First-principles data

DFT (r2SCAN) gives a (010)-oriented film of titanium monosilicide (around 7 Å in thickness) a theoretical band gap of 0.0 eV. r²SCAN+rVV10 predicts that the (0001) surface of Pr in P63/mmc (8.3 Å film) has a theoretical band gap of 0.0 eV. In experiments on bulk Pr (phase not stated), the band gap is 0 eV (metallic, no gap). DFT (PBEsol) gives a (112̄0) slab of Cd₅S₃SeTe in R3m, no. 160 (6.4-Å-thick slab) a theoretical band gap of 1.6 eV. DFT (PBE) gives ZrTa4C5 in C2/m a theoretical band gap of 0.0 eV. HSE06@PBE gives a (101̄0) slab of Al₅GaN₆ in P31m, no. 157 (4.7-Å-thick slab) a theoretical band gap of 3.2 eV. DFT (PBEsol) predicts that a (010) slab of In₂Al₂N₃As in Cm, no. 8 (7.0-Å-thick slab) has a theoretical band gap of 0.9 eV. hybrid DFT (HSE06) gives Cr₅Te₅S₃ in Cm, no. 8 a theoretical band gap of 0.0 eV. HSE03 gives cubic BaSnO3 in Pm-3m a theoretical band gap of 2.8 eV. In experiments on it, the band gap is 3.17 eV (cubic perovskite, single crystal, 5 K, optical absorption).